First-principles data

Sc5O2 (C2/m, no. 12) / DFT (LDA) / volume: 15.9 Å³/atom
In3AlAs4 (P-43m, no. 215) / r²SCAN+rVV10 / volume: 26.6 Å³/atom
Y11TaF36 (C2, no. 5) / DFT-r2SCAN / volume: 11.5 Å³/atom
VCr (Pm-3m, no. 221) / DFT-PBEsol / volume: 11.9 Å³/atom
Zr3CP (Cmcm) / DFT-r2SCAN / volume: 16.7 Å³/atom
CaNiIn2 (Cmcm, no. 63) / r²SCAN+rVV10 / volume: 21.0 Å³/atom
TiNiZn2 (Fm-3m, no. 225) / DFT-r2SCAN / volume: 13.1 Å³/atom
CaY3Mg8 (P3m1, no. 156) / DFT-r2SCAN / volume: 26.4 Å³/atom
Ti2Fe3Ge (P63/mmc) / DFT-r2SCAN / volume: 13.4 Å³/atom
SmPtP (P-6m2) / DFT-r2SCAN / volume: 19.8 Å³/atom
CdZn4O5 (I-4, no. 82) / HSE06+D3 / volume: 12.4 Å³/atom
Rb2VO3 (Cmcm, no. 63) / r²SCAN+U / volume: 17.0 Å³/atom
Lu3Cu3Ga8 (Immm) / DFT-r2SCAN / volume: 16.7 Å³/atom
In4SeS5 (P3m1, no. 156) / r²SCAN+rVV10 / volume: 24.6 Å³/atom
TaVSi4 (P2, no. 3) / DFT-r2SCAN / volume: 13.5 Å³/atom
ErPtGa (Pnma, no. 62) / DFT-r2SCAN / volume: 18.9 Å³/atom
Ag16PtSn7Se16S8 (Pm, no. 6) / r²SCAN+rVV10 / volume: 25.3 Å³/atom
Y3H2 (P63/mmc, no. 194) / r²SCAN+rVV10 / volume: 20.5 Å³/atom
GdHg5 (Cmmm, no. 65) / DFT-r2SCAN / volume: 24.1 Å³/atom
NbCuGa2 (P4/mmm, no. 123) / r²SCAN+rVV10 / volume: 14.5 Å³/atom
KLuW2O8 (C2/c, no. 15) / DFT-r2SCAN / volume: 12.8 Å³/atom; vs observed: volume 12.85 Å³/atom (293 K, diffraction)
HfPd8 (I4/mmm) / DFT-r2SCAN / volume: 15.3 Å³/atom
HfZr2N4 (Cmcm) / DFT-r2SCAN / volume: 12.2 Å³/atom
Ca7AlIr16O48 (Cm, no. 8) / DFT-r2SCAN / volume: 12.5 Å³/atom